DFT results

When CdSSeZn (space group #156) is calculated with MACE-MPA-0 (machine-learned potential) (remark: without LO-TO splitting), the highest Γ-point phonon frequency is 255 cm⁻¹.

When AlCu$_{2}$Pt (space group #166) is calculated with PET-OMat-S (machine-learned potential) (remark: without LO-TO splitting), the highest Γ-point phonon frequency is 318 cm⁻¹.

When HfN$_{2}$Zr (space group #123) ((001) biaxial strain, ε = -3%) is calculated with DFT (PBEsol) (remark: without LO-TO splitting), the highest Γ-point phonon frequency is 606 cm⁻¹.

We ran DFT (PBE) on Rh2O3 (space group R-3c) (+2% biaxial strain in the (0001) plane) (remark: without LO-TO splitting) and found that its highest Γ-point phonon frequency is 567 cm⁻¹.

We ran DFT (PBE) on La$_{2}$O$_{7}$Si$_{2}$ (space group #227) (-2.4% [001] uniaxial strain) (remark: without LO-TO splitting) and found that its highest Γ-point phonon frequency is 654 cm⁻¹.

We ran DFT (r2SCAN) on As$_{3}$GaIn$_{2}$ (space group #44) (remark: doubtful; without LO-TO splitting) and found that its highest Γ-point phonon frequency is 248 cm⁻¹.

When rhombohedral S$_{2}$W ((10$\bar{1}$0) biaxial strain, ε = -2%) is calculated with PBE+D3(BJ) (remark: without LO-TO splitting), the highest Γ-point phonon frequency is 436 cm⁻¹. Experimentally, S2W (P63/mmc) has a highest zone-centre phonon of 438 cm⁻¹ (at 300 K, by infrared reflectance, on a pressed pellet).

We ran DFT (PBE) on B1 CaS ((001) biaxial strain, ε = -1.5%) (remark: without LO-TO splitting) and found that its highest Γ-point phonon frequency is 240 cm⁻¹. Experiment gives unstrained CaS (Fm-3m) a highest zone-centre phonon of 229 cm⁻¹ (single crystal, infrared reflection).

When D03 LaMg$_{3}$ is calculated with DFT (r2SCAN) (remark: without LO-TO splitting), the highest Γ-point phonon frequency is 231 cm⁻¹.

We ran DFT (PBE) on CuAu-ordered CuInSe$_{2}$ (2 GPa) (remark: without LO-TO splitting) and found that its highest Γ-point phonon frequency is 207 cm⁻¹. When CuInSe2 (I-42d) at ambient pressure is measured, the highest zone-centre phonon is 212 cm⁻¹ (unpolarised far-infrared reflectivity).

When Ge5SiN8 (space group R-3m) is calculated with MACE-MPA-0+D3(BJ) (machine-learned potential) (remark: without LO-TO splitting), the highest Γ-point phonon frequency is 836 cm⁻¹.

When L12 CrPt$_{3}$ (space group #221) is calculated with DFT (PBEsol) (remark: without LO-TO splitting), the highest Γ-point phonon frequency is 208 cm⁻¹.

When zinc-blende InP (space group F-43m) is calculated with revPBE (remark: without LO-TO splitting), the highest Γ-point phonon frequency is 278 cm⁻¹. Experimentally, it has a highest zone-centre phonon of 305 cm⁻¹ (zinc blende, single crystal, 300 K, Raman scattering).

When BaAlSiH (space group P3m1) (+3% biaxial strain in the (10-10) plane, other dimensions held) is calculated with DFT (PBEsol) (remark: without LO-TO splitting), the highest Γ-point phonon frequency is 1209 cm⁻¹.

We ran PET-OMat-S (machine-learned potential) on CrMoC2 (space group P4/mmm) (remark: without LO-TO splitting) and found that its highest Γ-point phonon frequency is 558 cm⁻¹.

We ran PET-OMAD-S (machine-learned potential) on NbW3 (space group P2/m) (remark: without LO-TO splitting) and found that its highest Γ-point phonon frequency is 234 cm⁻¹.

When 1T-Se$_{2}$Ta (space group #164) ((0001) biaxial strain, ε = -1%) is calculated with optB88-vdW (remark: without LO-TO splitting), the highest Γ-point phonon frequency is 256 cm⁻¹.

We ran SevenNet-l3i5 (machine-learned potential) on AlCTa$_{3}$ (space group #221) (remark: without LO-TO splitting) and found that its highest Γ-point phonon frequency is 542 cm⁻¹.

When δ-WN (space group P-6m2) (+2% biaxial strain in the (0001) plane) is calculated with PET-MAD-S 1.6 (machine-learned potential) (remark: without LO-TO splitting), the highest Γ-point phonon frequency is 422 cm⁻¹.

When Mg2Pb (space group Fm-3m) is calculated with DFT (PBEsol) (remark: without LO-TO splitting), the highest Γ-point phonon frequency is 205 cm⁻¹.

When Al$_{2}$Ti (space group #65) ((001) biaxial strain, ε = -3.6%) is calculated with PET-OMAD-S (machine-learned potential) (remark: without LO-TO splitting), the highest Γ-point phonon frequency is 380 cm⁻¹.

We ran PW91 on GaInSe$_{2}$ (space group #123) (remark: without LO-TO splitting) and found that its highest Γ-point phonon frequency is 149 cm⁻¹.

We ran SCAN on β-tin Si (space group I41/amd) (+4.5% uniaxial strain along [110]) (remark: without LO-TO splitting) and found that its highest Γ-point phonon frequency is 310 cm⁻¹. As measured, unstrained Si (Fd-3m) has a highest zone-centre phonon of 520 cm⁻¹ (Raman scattering).

When PtS (space group #131) ((001) biaxial strain, ε = -0.75%) is calculated with GFN1-xTB (tight binding) (remark: doubtful: it relaxed to a cell whose proportions differ from the given one's by over 8%; without LO-TO splitting), the highest Γ-point phonon frequency is 369 cm⁻¹.